DFT results

Compound  Space group  Functional  Formation energy from the elements [eV per atom]  measured
claudetite I (As₂O₃)  -  r2SCAN+rVV10  -1.3  formation enthalpy -654.7 kJ/mol (298.15 K, critical compilation of thermochemical measurements)
L12 HfRh₃  -  vdW-DF2  -0.7  -
BaV₂O₆·H₂O  P2₁2₁2₁  optB88-vdW  -2.4  -
CaIrO₃  Cmcm  vdW-DF-cx  -1.8  -
spinel Ag₂MoO₄  -  revTPSS  -1.0  formation enthalpy -838.2 kJ/mol (powder, 298.15 K, solution calorimetry)
filled skutterudite CaFe₄Sb₁₂  -  GGA-PBE  -0.1  -
Cs₂Cd₃Te₄  Ibam  RPBE  -0.8  -
RbFeMo₂O₈  P-3m1  rev-vdW-DF2  -2.0  -